Simulation summary

compound  symmetry  case  method  remark  enthalpy of formation [eV per atom]  observed
2H-WTe2  -  free-standing 2D crystal, 1 ML  rev-vdW-DF2  -  0.0  -
HfTa2Mo2C5  C2/m, monoclinic  -  MACE-MPA-0 (machine-learned potential)  -  -0.5  -
ZrTiSe4  P2/m  sheet, 1 layer  vdW-DF-cx  doubtful: it includes the strain energy of another functional's geometry  -1.2  -
Tl3Cl2I  P-6m2, hexagonal  -  LDA  doubtful: it includes the strain energy of another functional's geometry  -0.9  -
orthorhombic CrVO4  Cmcm, orthorhombic  -  PBE  doubtful: it includes the strain energy of another functional's geometry  -2.3  -
NaO3I  P213, cubic  -  PBEsol  doubtful  -1.1  NaO3I (Pnma): formation enthalpy -481.8 kJ/mol (298.15 K, National Bureau of Standards evaluation of thermochemical measurements)
Fe2B  I4/mcm, tetragonal  -  MACE-MPA-0 (machine-learned potential)  -  -0.3  formation enthalpy -71.13 kJ/mol (298 K)
Hf3Ge2  P4/mbm  -  MACE-MPA-0 (machine-learned potential)  -  -0.7  -